Calculated properties

Formula  Symmetry  Method  Formation energy [eV per atom]  experiment
IrAl  Pm-3m  RPBE on r²SCAN geometries  -0.9  formation enthalpy = -185 kJ/mol (by direct synthesis calorimetry)